Simulation summary

At the PET-OMat-S (machine-learned potential) level, L21 Co₂FeSn shows a cell volume per atom of 13.4 Å³ per atom.

According to DFT-LDA, ZrRh₃B₂ in P6/mmm, no. 191 (remark: doubtful: it includes the strain energy of another functional's geometry) has a ΔHf of -0.66 eV/atom.

According to r2SCAN meta-GGA, Ni4SiGe3 in Pm (+1.5% uniaxial strain along [100]) has a cell volume per atom of 13.0 Å³ per atom.

At the r2SCAN meta-GGA level, NbW₃Te₈ in Pmm2, no. 25 (remark: doubtful) shows an average DOS within approximately ±0.4 eV of the Fermi level of 0.283 states/eV per atom.

According to MACE-MPA-0 (machine-learned potential), ScInGa2O6 in R3 has a bulk modulus of 177 GPa.

According to DFT (PBEsol), Mn₂AlTaO₆ in Fm3̄m, no. 225 (on the lattice of Mg2AlTaO6) has an avg. NN distance rNN of 2.018 Å and an average Mn-site bond length (12 nearest neighbors) of 2.678 Å.

At the DFT (PBEsol) level, YSc4InN6 in C2/m shows a theoretical band gap of 0.71 eV.

According to DFT (PBEsol), omega-phase titanium (at 4 GPa) (remark: doubtful: the average over energy may be far from the value at the Fermi level itself, and can even change the other way) has an average DOS within approximately ±0.2 eV of the Fermi level of 0.953 states/eV per atom.

According to GLLB-SC, a freestanding sheet of GeBi₂Te₄ (+2% uniaxial strain along a shortest lattice vector) has a theoretical smallest direct gap of 1.711 eV.

According to r2SCAN meta-GGA, Ti3Cu in Pm-3n has a cell volume per atom of 15.4 Å³ per atom. In experiments on Ti3Cu (P4/mmm), the volume is 15.53 Å³/atom (diffraction).

According to r2SCAN meta-GGA, CoAs6Te2 in P-62m has a cell volume per atom of 21.5 Å³ per atom.

According to DFT (PBE), HfSiC₂ in R3m, no. 160 (+1.5% uniaxial strain along [1-100], other dimensions held) has a direction-averaged hole mass mh (harmonic mean) of 1.088 m_e, a strain energy of 2.505 meV per atom and a tension-positive uniaxial stress of 4.080 GPa.

According to DFT-LDA, In₃GaN₄ in P6₃mc, no. 186 (+2% biaxial strain in the (10-10) plane, other dimensions held) (remark: doubtful) has a strain energy of 11.66 meV per atom.

According to DFT (PBEsol), tantalum pentoxide in I4/mmm, no. 139 (at 7.5 GPa) has a unit-cell edge length a of 5.221 Å, a c-axis lattice parameter of 9.248 Å, a mass per unit volume of 5.822 g/cc, an avg. NN distance rNN of 1.880 Å, a distance from oxygen to the closest atom in its first coordination shell of 1.849 Å and a longest O–X distance (X = first-shell neighbor) of 1.903 Å. Experimentally, Ta2O5 (phase not stated) at ambient pressure has a density of 8.24 g/cm³.

At the DFT (PBEsol) level, titanium(III) oxyfluoride in R3̄m, no. 166 (-0.5% biaxial strain in the (0001) plane) shows an average DOS within approximately ±0.2 eV of the Fermi level of 0.723 states/eV per atom, a degree of spin polarisation around EF of 95.86 %, a highest spin magnetic moment among all atomic sites of 0.905 μ_B, a strain energy of 0.415 meV per atom and an average in-plane normal stress (+ tensile, − compressive) of -1.112 GPa.

According to DFT-LDA, Sc₂GaAlO₆ in R3, no. 146 has a theoretical smallest direct gap of 4.435 eV.